{"formula": "wurtzite-stannite CdCu2SiS4", "xc": "revPBE+D3", "lattice constant a [Å]": 7.525, "lattice constant b [Å]": 6.343, "lattice constant c [Å]": 6.199, "observed": "a = 7.609, b = 6.481, c = 6.249 Å (single crystal, 296 K, single-crystal XRD, on the paper's own axes)"}
{"formula": "3R-InCuO2", "xc": "r2SCAN+D4", "lattice constant a [Å]": 3.295, "lattice constant c [Å]": 17.304, "observed": "a = 3.292, c = 17.388 Å (delafossite)"}
{"formula": "spinel In2CdS4", "xc": "SCAN", "lattice constant a [Å]": 10.890, "observed": "a = 10.797 Å"}
{"formula": "orthorhombic ScTbO3", "sg": "Pnma", "xc": "LDA", "lattice constant a [Å]": 5.656, "lattice constant b [Å]": 7.780, "lattice constant c [Å]": 5.356, "observed": "a = 5.73, b = 7.916, c = 5.464 Å (orthorhombic perovskite, Pnma setting, powder X-ray diffraction, on the paper's own axes)"}
{"formula": "tetragonal SnCdTl2Se4", "sg": "I-42m", "xc": "BLYP", "lattice constant a [Å]": 8.618, "lattice constant c [Å]": 7.196, "observed": "a = 8.049, c = 6.857 Å (polycrystal, powder X-ray diffraction)"}
{"formula": "Cr2AlC MAX phase", "sg": "P63/mmc", "xc": "r2SCAN+D3", "lattice constant a [Å]": 2.837, "lattice constant c [Å]": 12.734, "observed": "a = 2.86, c = 12.8 Å"}
{"formula": "CaC2-type LuC2", "xc": "r2SCAN0", "lattice constant a [Å]": 3.572, "lattice constant c [Å]": 6.013, "observed": "a = 3.563, c = 5.964 Å (CaC2 type, 297 K, neutron diffraction)"}
{"formula": "dolerophanite (Cu2O5S)", "xc": "r2SCAN+U", "lattice constant a [Å]": 9.376, "lattice constant b [Å]": 6.298, "lattice constant c [Å]": 7.644, "cell angle β [degrees]": 122.25, "observed": "a = 9.355, b = 6.312, c = 7.628 Å (monoclinic dolerophanite, C2/m setting, x-ray diffraction, on the paper's own axes)"}
{"formula": "diaspore (AlO2H)", "xc": "r2SCAN+D4", "lattice constant a [Å]": 9.392, "lattice constant b [Å]": 2.836, "lattice constant c [Å]": 4.379, "observed": "a = 9.425 Å (Pbnm b is Pnma a, on the paper's own axes)"}
{"formula": "orthorhombic Sr2V3O18Se5", "sg": "Pnma", "xc": "r2SCAN+rVV10", "lattice constant a [Å]": 16.560, "lattice constant b [Å]": 10.617, "lattice constant c [Å]": 9.010, "observed": "a = 16.921, b = 10.644, c = 9.059 Å (293 K, diffraction, on the paper's own axes)"}
{"formula": "Magnéli phase V5O9", "xc": "PBE+U", "lattice constant a [Å]": 7.026, "lattice constant b [Å]": 8.484, "lattice constant c [Å]": 11.175, "cell angle α [degrees]": 74.44, "cell angle β [degrees]": 71.79, "cell angle γ [degrees]": 70.49, "observed": "a = 5.47 Å (four-circle X-ray diffraction, on the paper's own axes)"}
{"formula": "monoclinic In2Na2GeS6", "sg": "Cc", "xc": "r2SCAN+D4", "lattice constant a [Å]": 12.185, "lattice constant b [Å]": 7.801, "lattice constant c [Å]": 12.324, "cell angle β [degrees]": 109.02, "observed": "a = 12.165, b = 7.821, c = 12.236 Å (single crystal, 293 K, single-crystal X-ray diffraction, on the paper's own axes)"}
{"formula": "monoclinic In2Li2SiS6", "sg": "Cc", "xc": "BEEF-vdW", "lattice constant a [Å]": 12.305, "lattice constant b [Å]": 7.127, "lattice constant c [Å]": 12.288, "cell angle β [degrees]": 110.09, "observed": "a = 12.074, b = 7.022, c = 12.08 Å (single crystal, 296 K, single-crystal diffraction, on the paper's own axes)"}
{"formula": "orthorhombic GeSe", "xc": "revPBE", "remark": "it relaxed far from the starting structure", "lattice constant a [Å]": 16.918, "lattice constant b [Å]": 3.909, "lattice constant c [Å]": 4.646, "observed": "a = 10.818, b = 3.833, c = 4.388 Å (powder XRD, on the paper's own axes)"}
{"formula": "NaBH4", "sg": "P42/nmc", "xc": "MS2", "lattice constant a [Å]": 4.293, "lattice constant c [Å]": 5.762, "observed": "a = 4.332, c = 5.869 Å (10 K, neutron powder diffraction)"}
{"formula": "CaCu5-type Ni5La", "sg": "P6/mmm", "xc": "HSEsol", "lattice constant a [Å]": 4.847, "lattice constant c [Å]": 4.071, "observed": "a = 5.016, c = 3.983 Å (D2d)"}